Calculated properties

compound  space group  system  method  remark  theoretical E_gap [eV]  measured
AlY2Cu3O6  C2/m  -  optPBE-vdW  -  2.30  -
Sb2BiPTe2Se4  Cm  -  HSE06+D3(BJ)  -  0.75  -
BiKCsF6  P3m1  -  AM05  -  0.00  -
Ga2AlNP2  Imm2  -  r2SCANh  -  1.26  -
InBSb2  P-4m2  -2% uniaxial strain along [100]  vdW-DF-cx  -  0.00  -
A15 AuTa3  -  +1% biaxial strain in the (001) plane, other dimensions held  HSE  -  0.00  unstrained AuTa3 (A15, Pm-3n): band gap = 0 eV (a metal, no gap)
HgTe  P3221  -1% biaxial strain in the (11-20) plane  DD-r2SCANH  -  1.24  unstrained HgTe (F-43m): band gap = 0 eV (a semimetal, at an unstated temperature)
tetragonal NbKO3  -  +2% uniaxial strain along [001]  HSE  -  2.99  -
YMg2SbO6  R-3  on the lattice of Mg2BiSbO6  GGA-PBEsol  -  3.43  -
BAl3P2As2  Pmm2  -  evGW@r2SCAN  -  1.68  -
Al2GaBN4  I-42m  -  HSE  -  4.37  -
ZnO  -  +1.5% shear strain between [0001] and [11-20]  HSE  -  2.49  unstrained ZnO (wurtzite, P63mc): band gap = 3.4 eV (300 K)
ScNaRb2Cl6  Fm-3m  -  HSEsol  -  5.50  -
Zr3Mg  Pmm2  -  GGA-PBEsol  -  0.00  -
BiGaSe3  R3m  -  rVV10  doubtful: the gap is so narrow that the bands may be crossed or inverted  0.12  -
ZnCdMg2Se4  Amm2  -  DD-r2SCANH  -  3.20  -